Simulation summary

When PbSn$_{2}$Ta$_{9}$ in C2/m ((100) in-plane biaxial strain of -2.4%) is calculated with r2SCAN, the N(E) within ~0.4 eV of E$_{F}$ is 0.719 states/eV per atom, the strain energy E$_{s}$ is 13.45 meV per atom and the direction-averaged in-plane stress σ$_{ip}$ (positive for tension) is -4.282 GPa.
We ran r2SCAN on 3R-Ta$_{2}$CS$_{2}$ and found that its N(E) within ~0.2 eV of E$_{F}$ is 0.263 states/eV per atom.
When YKSSe in R3m is calculated with PBEsol, the average volume per atom is 26.6 A^3/atom.
When NbAl in P63/mmc is calculated with vdW-DF2, the average volume per atom is 18.2 A^3/atom.
When cristobalite-type AlPO$_{4}$ in I$\bar{4}$ (under uniaxial strain of +0.75% in the [100] direction) is calculated with PET-MAD-S 1.6 (machine-learned potential), the average volume per atom is 15.6 A^3/atom. In experiments on unstrained AlPO4 (P3121), the volume is 12.86 Å³/atom (diffraction).
We ran PBEsol on PdB$_{2}$O$_{4}$ in C2/c and found that its N(E) within ~0.4 eV of E$_{F}$ is 0.295 states/eV per atom.
When Co2SiGe3 in Pn-3m is calculated with LDA, the compression modulus is 160 GPa.
When Sc2RuPd in P4/mmm is calculated with r2SCAN+SOC, the Fermi velocity averaged over the Fermi surface is 5.388 10⁵ m/s.
We ran r2SCAN on AlBN$_{2}$ in P3m1 (at 6 GPa) and found that its volume strain ε$_{V}$ is -2.196 %.
We ran PET-MAD-S 1.6 (machine-learned potential) on AlPtTi in P6$_{3}$/mmc (under uniaxial strain of -1.2% in the [11$\bar{2}$0] direction) (remark: without LO-TO splitting) and found that its highest-frequency Γ mode without LO–TO splitting is 347 cm-1.
When Ga$_{2}$MnS$_{3}$O in P1 is calculated with r2SCAN, the largest normal-mode wavenumber at the simulation cell's Brillouin-zone center is 599.2 cm-1 and the enthalpy of mixing ΔH$_{mix}$ from the I$\bar{4}$ end members MnGa$_{2}$S$_{4}$ and MnGa$_{2}$O$_{4}$ is 30.08 meV per atom.
We ran HSEsol on NiBa$_{2}$TeO$_{6}$ in Fm$\bar{3}$m (remark: not the ground state) and found that its average volume per atom is 12.9 A^3/atom. In experiments on NiBa2TeO6 (R-3m), the volume is 13.87 Å³/atom (diffraction).